DFT (LDA) gives a two-dimensional (2D) nanosheet of scandium oxyiodide in C2/m, no. 12 (1 layer) a calculated bandgap energy of 1.84 eV.

HSE06+D3(BJ) predicts that a two-dimensional (2D) nanosheet of Ca2HgBr6 in C2/m, no. 12 (3 layers) has a calculated minimum direct band gap of 3.191 eV.

DFT (r2SCAN) predicts that BaAg2SnS2Se2 in C2 has a mean atomic volume of 27.0 Å3/atom.

DFT (r2SCAN) predicts that a neutral missing Ti atom (VTi) (site 3 of 3) in Ti3Ta2NbRu6 in I4mm, no. 107 (24-atom cell) has a density of electronic states g(E) within roughly 0.4 eV on either side of the Fermi level of 0.542 states/eV per atom.

Experimentally, SiSe2 (Ibam) has a formation enthalpy of -180 kJ/mol (298 K, thermochemical tables). DFT-PBEsol predicts that silicon diselenide in P21/c, no. 14 (remark: doubtful: it includes the strain energy of another functional's geometry) has a heat of formation of -0.37 eV/atom.

DFT (r2SCAN) predicts that Zr5ScNbRh5 in P1 (close pair) has a closest separation of the Sc atom pair of 3.240 Å.

vdW-DF2 gives Sr2GeAsSb in P-1, no. 2 a density of electronic states g(E) within roughly 0.4 eV on either side of the Fermi level of 0.179 states/eV per atom.

vdW-DF gives vanadium in Fd-3m, no. 227 a density of electronic states g(E) within roughly 0.2 eV on either side of the Fermi level of 1.461 states/eV per atom.